{"formula": "cubic SnWNi2", "sg": "#225", "xc": "DFT (PBEsol)", "formation enthalpy [eV per atom]": 0.19}
{"formula": "Mn2Co3Ni3", "sg": "P-4m2", "case": "+1% uniaxial strain along [001]", "xc": "DFT (PBE)", "near-Fermi-level density of states (DOS, window half-width ≈ 0.2 eV) [states/eV per atom]": 1.410, "spin polarisation in the vicinity of the Fermi level [%]": 9.73, "largest local magnetic moment (spin contribution) [μB]": 2.918, "E(ε) − E(0) [meV atom⁻¹]": 0.560, "σ_uniaxial (tensile > 0) [GPa]": 1.322}
{"formula": "trigonal MoW3SSe7", "sg": "#156", "case": "+2% biaxial strain in the (0001) plane, other dimensions held", "xc": "optB88-vdW", "electron band mass [m₀]": 0.47}
{"formula": "monoclinic Al2Lu5LaO12", "sg": "#8", "xc": "SevenNet-0 (machine-learned potential)", "remark": "without LO-TO splitting", "top zone-centre optical mode [cm⁻¹]": 730}
{"formula": "GaInSSe", "case": "2D slab, +0.75% biaxial strain in its plane", "xc": "DFT (PBEsol)", "ionization potential [eV]": 5.85}
{"formula": "Ga2SeS", "case": "2D slab, +1% uniaxial strain along a shortest lattice vector", "xc": "revTPSS", "remark": "doubtful", "ionization potential [eV]": 5.99}
{"formula": "cubic zinc(II) oxide (ZnO)", "sg": "#216", "xc": "DFT (PBE)", "a [Å]": 4.619, "density [g/cm3]": 5.486, "average nearest-neighbor distance [Å]": 2.000, "smallest first-neighbour distance of oxygen [Å]": 2.000, "first-shell O bond distance (max.) [Å]": 2.000, "observed": "a = 4.47 Å (zinc-blende); ZnO (P63mc): density 5.6 g/cm³ (pigment)"}
{"formula": "orthorhombic FePt3", "sg": "#65", "case": "+4.5% biaxial strain in the (001) plane", "xc": "MEAM (force field)", "V/N [Å³ per atom]": 14.9, "observed": "unstrained FePt3 (Pm-3m): volume 14.42 Å³/atom (diffraction)"}